First-principles data

[r2SCAN+rVV10] MnCa₂I₆ in P-31m, #162: magnetic moment per atom = 0.6 Bohr magnetons per atom
[r2SCAN] Co₉Nb₂Ta, thin (0001)-oriented layer, ca. 12 Å thick, in the ordered crystal's own setting, outermost Co sites occupied by Pt: magnetic moment per atom = 0.3 Bohr magnetons per atom
[r2SCAN] Pd₃Fe in I4/mmm, #139: magnetic moment per atom = 1.0 Bohr magnetons per atom [measured: Pd3Fe (Pm-3m): saturation moment per atom 1.147 μB (experimental moment per unit cell)]
[PBEsol] Fe₂ErSi₂ in I4/mmm, #139: magnetic moment per atom = 0.7 Bohr magnetons per atom
[r2SCAN+rVV10] Fe5Sb4 in Imm2: magnetic moment per atom = 1.3 Bohr magnetons per atom
[PBEsol] (010) SmAsTe surface in Pnma, #62, 4.0 Å thick layer: magnetic moment per atom = 2.0 Bohr magnetons per atom
[r2SCAN] L21 AlFe₂Ti: magnetic moment per atom = 0.2 Bohr magnetons per atom [measured: AlFe2Ti (phase not stated): saturation moment per atom 0.0275 μB (4.2 K)]
[PBEsol] (100) TaHfVO₆ surface in P4₂nm, #102, 7.1 Å thick layer: magnetic moment per atom = 0.2 Bohr magnetons per atom
[PBEsol] Ag₃Ni₃CoRu in P1, #1: magnetic moment per atom = 0.5 Bohr magnetons per atom
[LDA] (0001) Ni₃Mg surface in P6₃/mmc, #194, 4.1 Å thick layer (remark: doubtful): magnetic moment per atom = 0.4 Bohr magnetons per atom
[PBEsol] Ag2CrO2, (10-10) film, about 10 Å thick, with Cu for the outermost Ag: magnetic moment per atom = 0.5 Bohr magnetons per atom
[LDA] WCo3, (100) film, about 8 Å thick ({0001} on the underlying hexagonal axes), with Ir for the outermost Co: magnetic moment per atom = 0.1 Bohr magnetons per atom